Simulation summary

* RuSbAs (Pmn21): r2SCAN, quasi-harmonic to first order mean linear thermal expansion at 300 K by r2SCAN 7.0 10⁻⁶/K, mean linear thermal expansion from 300 to 1000 K by r2SCAN 7.3 10⁻⁶/K, mean Grüneisen parameter at 300 K by r2SCAN 1.43
* HfTiRe2 (Fm-3m, #225): r2SCAN, quasi-harmonic to first order mean linear thermal expansion at 300 K by r2SCAN 6.5 10⁻⁶/K, mean linear thermal expansion from 300 to 1000 K by r2SCAN 7.0 10⁻⁶/K, mean Grüneisen parameter at 300 K by r2SCAN 1.78
* TiW3 (Fm-3m, #225): r2SCAN, quasi-harmonic to first order mean linear thermal expansion at 300 K by r2SCAN 5.3 10⁻⁶/K, mean linear thermal expansion from 300 to 1000 K by r2SCAN 5.7 10⁻⁶/K, mean Grüneisen parameter at 300 K by r2SCAN 1.64
* HgTl3Bi (I4mm, #107): r2SCAN+rVV10, quasi-harmonic to first order mean linear thermal expansion at 300 K by r2SCAN 31.6 10⁻⁶/K, mean Grüneisen parameter at 300 K by r2SCAN 2.37, thermal pressure coefficient at 300 K by r2SCAN 3.39 MPa/K
* WTcSb (F-43m): r2SCAN, quasi-harmonic to first order mean linear thermal expansion at 300 K by r2SCAN 5.7 10⁻⁶/K, mean linear thermal expansion from 300 to 1000 K by r2SCAN 5.9 10⁻⁶/K, mean Grüneisen parameter at 300 K by r2SCAN 1.68
* ScTi2B6 (P6/mmm, #191): r2SCAN, quasi-harmonic to first order mean linear thermal expansion at 300 K by r2SCAN 5.3 10⁻⁶/K, mean linear thermal expansion from 300 to 1000 K by r2SCAN 7.4 10⁻⁶/K, mean Grüneisen parameter at 300 K by r2SCAN 1.30
* Na2ZnSiSe4 (I-42m, #121): r2SCAN+rVV10, quasi-harmonic to first order mean linear thermal expansion at 300 K by r2SCAN 28.4 10⁻⁶/K, mean Grüneisen parameter at 300 K by r2SCAN 1.60
* CsKMg2F6 (Fm-3m): r2SCAN, quasi-harmonic to first order mean linear thermal expansion at 300 K by r2SCAN 19.5 10⁻⁶/K, mean Grüneisen parameter at 300 K by r2SCAN 1.59, thermal pressure coefficient at 300 K by r2SCAN 4.19 MPa/K
* Tm2Cd2Zn15 (R-3m, #166): r2SCAN, quasi-harmonic to first order mean linear thermal expansion at 300 K by r2SCAN 19.0 10⁻⁶/K, mean Grüneisen parameter at 300 K by r2SCAN 2.06, thermal pressure coefficient at 300 K by r2SCAN 5.17 MPa/K
* α-Zn3V2O8: r2SCAN, quasi-harmonic to first order mean linear thermal expansion at 300 K by r2SCAN 10.5 10⁻⁶/K, mean linear thermal expansion from 300 to 1000 K by r2SCAN 11.8 10⁻⁶/K, mean Grüneisen parameter at 300 K by r2SCAN 1.41, thermal pressure coefficient at 300 K by r2SCAN 3.98 MPa/K; vs lab value: linear thermal expansion coefficient 18.1 10⁻⁶/K (298 to 873 K, mean coefficient)
* CaAl2Sb2O7 (R32, #155): r2SCAN, quasi-harmonic to first order mean linear thermal expansion at 300 K by r2SCAN 6.3 10⁻⁶/K, mean linear thermal expansion from 300 to 1000 K by r2SCAN 7.7 10⁻⁶/K, mean Grüneisen parameter at 300 K by r2SCAN 0.62
* Co2AlSi (Fm-3m, #225): r2SCAN, quasi-harmonic to first order mean linear thermal expansion at 300 K by r2SCAN 9.5 10⁻⁶/K, mean linear thermal expansion from 300 to 1000 K by r2SCAN 10.5 10⁻⁶/K, mean Grüneisen parameter at 300 K by r2SCAN 1.85, thermal pressure coefficient at 300 K by r2SCAN 6.10 MPa/K
* Tm6Zn23 (Fm-3m): r2SCAN, quasi-harmonic to first order mean linear thermal expansion at 300 K by r2SCAN 16.8 10⁻⁶/K, mean linear thermal expansion from 300 to 1000 K by r2SCAN 17.3 10⁻⁶/K, mean Grüneisen parameter at 300 K by r2SCAN 1.82, thermal pressure coefficient at 300 K by r2SCAN 4.41 MPa/K
* PtAlGe (F-43m, #216): r2SCAN, quasi-harmonic to first order mean linear thermal expansion at 300 K by r2SCAN 9.2 10⁻⁶/K, mean linear thermal expansion from 300 to 1000 K by r2SCAN 9.7 10⁻⁶/K, mean Grüneisen parameter at 300 K by r2SCAN 1.65, thermal pressure coefficient at 300 K by r2SCAN 3.70 MPa/K
* LiCuIn2S4 (I-4, #82): r2SCAN, quasi-harmonic to first order mean linear thermal expansion at 300 K by r2SCAN 9.1 10⁻⁶/K, mean linear thermal expansion from 300 to 1000 K by r2SCAN 10.3 10⁻⁶/K, mean Grüneisen parameter at 300 K by r2SCAN 0.87, thermal expansion along a at 300 K by r2SCAN 10.3 10⁻⁶/K, thermal expansion along b at 300 K by r2SCAN 10.3 10⁻⁶/K, thermal expansion along c at 300 K by r2SCAN 6.8 10⁻⁶/K
* BaHo2O4 (Pnma): r2SCAN, quasi-harmonic to first order mean linear thermal expansion at 300 K by r2SCAN 9.3 10⁻⁶/K, mean linear thermal expansion from 300 to 1000 K by r2SCAN 10.2 10⁻⁶/K, mean Grüneisen parameter at 300 K by r2SCAN 1.54, thermal pressure coefficient at 300 K by r2SCAN 3.54 MPa/K
* NaTlTe (P4/nmm, #129): r2SCAN+rVV10, quasi-harmonic to first order mean linear thermal expansion at 300 K by r2SCAN 31.4 10⁻⁶/K, mean Grüneisen parameter at 300 K by r2SCAN with dispersion forces 1.6, thermal pressure coefficient at 300 K by r2SCAN 2.03 MPa/K